First-principles data

* rock-salt SnAs(110) surface (Fm-3m), slab thickness = 4.0 Å: PET-OMat-S (machine-learned potential) E_surf 0.3 J/m²
* Fe3S4 (C2/m): sX-LDA magnetic moment 2.0 μ_B/atom [lab value: Fe3S4 (Fd-3m): net moment 0.534 μB/atom (at 5 K, from the saturation magnetisation, on a powder of microcrystals)]
* Cu4BaP2(10-11) surface (R-3m), slab thickness = 6.9 Å: r²SCAN (remark: doubtful: the cells may differ in a second way, such as a distortion that only some of them made, so their differences needn't come from the stated change) vacuum work function 1.4 eV
* Ga2AgSe4 (I-4), Al_Ga defect (site 1 of 2), sublattice concentration 1/10: LDA (remark: doubtful: it includes the strain energy of another functional's geometry) substitution energy -0.6 eV
* YHBrI (P6_3mc), two-dimensional structure, layer count 1: LDA (remark: doubtful) CBM depth below vacuum 2.9 eV
* InLiS2(100) surface (Pna2_1), slab thickness = 13.8 Å: optB88-vdW (remark: doubtful: it includes the strain energy of another functional's geometry) E_surf 0.7 J/m²
* Co5FeZr6(010) surface (Cmmm), slab thickness = 13.3 Å: HSE (remark: doubtful: it includes the strain energy of another functional's geometry) E_surf 2.1 J/m²
* ZrPtSe2Te2 (P3m1), P substituting for Se (next to 3 Zr), 1 in 8: r²SCAN+D3(BJ) average DOS within approximately ±0.4 eV of the Fermi level 0.180 states/eV per atom
* ordered Sn0.1875Ge0.1875Si0.625 (Cm), neutral V_Sn defect (next to 1 Ge and 3 Si), 32-site supercell, all Δμ = 0 relative to the elemental phases: r²SCAN+rVV10 formation energy E_f 3.4 eV
* ordered Hf0.75Zr0.25S1.75Se0.25 (P3m1), I_S defect (site 1 of 7), sublattice concentration 1/28: vdW-DF (remark: doubtful: it includes the strain energy of another functional's geometry) substitution energy 0.9 eV
* ZnTe, vanadium on the Zn site, sublattice concentration 1/16: PBEsol+DMFT largest lasting magnetic moment of any d shell in the paramagnetic regime 2.952 μB, max. instantaneous d moment 3.075 μB
* NbIrCuAl (F-43m), (110) surface, 6.5 Å film: r²SCAN E_surf 2.1 J/m²